Computed values

- rhombohedral MgSiN₂ (magnesium silicon nitride) [R3m], on the lattice of MgGeN2: GGA-PBEsol compression modulus 100 GPa [measured: unstrained MgSiN2 (Pna21): bulk modulus = 184 GPa (powder)]